Computed values

| Formula | Symmetry | System | experiment | Method | Remark | Result |
|---|---|---|---|---|---|---|
| ScTiP | Pnma, #62 | (101) face | - | r²SCAN | - | work function 3.42 eV |
| α-Pt$_{2}$Si | - | - | formation enthalpy = -190 kJ/mol (298.15 K, calorimetry) | GGA-PBEsol | - | heat of formation -0.75 eV atom⁻¹ |
| Bi2Se2S | Pnma | - | - | r²SCAN+rVV10 | - | shear modulus of elasticity 15 GPa; elastic modulus (E) 40 GPa |
| NbMnPd$_{6}$ | P4/mmm, #123 | face: (1 1 2) | - | r²SCAN | - | E$_{surf}$ of the energetically most favourable (112) termination 1.65 J/m2; WF of the (112) termination with the lowest surface energy 4.63 eV |
| Zr$_{6}$PtBi$_{2}$ | P-62m, #189 | (11-21) face | - | r²SCAN | - | surface energy γ 1.49 J/m2 |
| CaPd$_{3}$Au$_{2}$ | P6/mmm, #191 | - | - | r²SCAN | - | heat of formation -0.48 eV atom⁻¹ |
| Dy4CrGa12 | Im-3m | (111) surface | - | RPBE | on the Dy4Ga9 side of (111), next to Cr and Dy | dissociative adsorption barrier of gas-phase N$_{2}$ (RPBE) 0.91 eV |
| Mg$_{6}$AuIn$_{3}$ | P4/mmm, #123 | - | - | r²SCAN | - | net spin moment 0.00 Bohr magnetons per atom |
| PbSnTe2 | R-3m | - | - | HSE | - | theoretical energy gap 0.72 eV |
| scheelite-type BiAsO$_{4}$ | - | non-spin-polarized | BiAsO4 (phase not stated): formation enthalpy = -795.21 kJ/mol (298.15 K) | r²SCAN | - | heat of formation -1.43 eV atom⁻¹ |
| Ga$_{2}$Te$_{5}$ | I4/m, #87 | (100) face | - | r²SCAN | - | valence band maximum below the vacuum level 5.67 eV |
| Pt$_{3}$Tl$_{2}$ | P6$_{3}$/mmc, #194 | (0001) face | - | the study of adsorption in HSE06 (starting from r²SCAN's structures) | - | H adsorption energy (HSE06) -0.92 eV; HSE06 adsorption energy of CO -2.05 eV; difference in adsorption energy (H minus CO) at the HSE06 level 1.13 eV |